S2Te5Zn7 (space group R3m) by MACE-MPA-0 (machine-learned potential) → bulk modulus K 46 GPa
Ba2CdO6U (space group Fm-3m) by PBEsol+U → volume 16 A^3/atom
urea phase I (CH4N2O) by QSGW → calculated band-gap energy 9.0 eV [experiment: optical gap 6.18 eV (optical data)]
C52H46O4 (space group P-1), at 4 GPa by rVV10 → lattice parameter a 8.135 Å, lattice parameter b 8.784 Å, cell length c 11.25 Å, calculated density 1.540 g cm⁻³, average nearest-neighbor distance 1.133 Å, shortest H–neighbor distance in the first coordination shell 0.999 Å [experiment: C52H46O4 (P-1): a = 8.924, b = 9.155, c = 11.963 Å (single crystal, 100 K, single-crystal X-ray diffraction, on the paper's own axes)]
Ni2YZn (space group Pmma) by SevenNet-0 (machine-learned potential) → volume 16 A^3/atom
C3LuNY7 (space group R3m), under an applied pressure of 4.5 GPa by hybrid DFT (HSE06) → calculated band-gap energy 0.0 eV
AsBi2Ca6N (space group Fm-3m) by MACE-MPA-0 (machine-learned potential) (remark: without LO-TO splitting) → highest optical phonon frequency at Γ 289 cm^-1
YLuK2F8 (space group P4/mmm) by hybrid DFT (HSE06) → calculated band-gap energy 8.6 eV
Al2Co2FeIrTi2 (space group P-4m2) by SevenNet-l3i5 (machine-learned potential) → bulk modulus K 211 GPa
AlAsSiS (space group P3m1), +1% biaxial strain in the (0001) plane by rMGGAC → electron effective mass m* 0.60 m_0
SeTe (space group P1), -0.5% [100] uniaxial strain by GLLB-SC → calculated band-gap energy 1.3 eV [experiment: unstrained Se0.5Te0.5 (alloy, P3121): optical gap 0.75 eV (approximate, nominal composition, optical absorption)]
L10 MnPt, +3% (100) biaxial strain by DFT (PBEsol) (remark: doubtful: the run may have ended in a false, metastable or unconverged electronic or spin state) → D(E) averaged from about 0.4 eV below to about 0.4 eV above EF 0.607 states/eV per atom
Co2Ni3Pt (space group P3m1) by PBEsol+SOC → net spin moment 0.9 μB per atom
AlInS3 (space group R3m) by DFT (r2SCAN) → harmonic average of the effective mass of holes over crystal directions 0.706 m_0
AuInS2 (space group P42/m) by DFT (PBEsol) (remark: doubtful: it relaxed to a cell whose proportions differ from the given one's by over 8%) → electron effective mass m* 0.90 m_0
AuZn5 (space group F-43m) by DFT (r2SCAN) → calculated density 9.865 g cm⁻³, average nearest-neighbor distance 2.640 Å, lattice parameter a 7.066 Å, minimum pair distance r_min around Au sites 2.929 Å